VNbO5 [P2_1/m], no spin by r2SCAN+rVV10 -> calculated least direct gap 2.35 eV
W3V5O20 [P1] by r2SCAN+U -> calculated least direct gap 0.75 eV
Be3B2O3N2 [R3m] by HSE06 -> calculated least direct gap 8.16 eV
ThCN [C2/m] by HSE06 -> calculated least direct gap 3.13 eV, calculated band gap with spin-orbit coupling 2.48 eV
ZrK2O3 [Pnma] by HSE06 -> calculated least direct gap 5.28 eV
orthorhombic InYO3 by HSE06 -> calculated least direct gap 4.30 eV, density 6.49 g/cm³, energy above competing phases 57 meV/atom
Li6ZnGeSi2Te2Se8 [C2] by HSE06 -> calculated least direct gap 2.86 eV, calculated band gap with spin-orbit coupling 2.61 eV
Mo12Fe7TlO48 [P1] by r2SCAN+U -> calculated least direct gap 2.92 eV
FeNbO4 [Cc] by HSE06 -> calculated least direct gap 3.47 eV, density 5.31 g/cm³, energy above competing phases 51 meV/atom [experiment: FeNbO4 (alloy, Pbcn): band gap = 2.08 eV (photoelectrochemical spectral response)]
Ho3PON4 [I4/mcm] by HSE06 (remark: 4f levels left out) -> calculated least direct gap 2.98 eV
ZnReO3F3 [Pmn21] by HSE06 -> calculated least direct gap 4.95 eV, calculated band gap with spin-orbit coupling 4.73 eV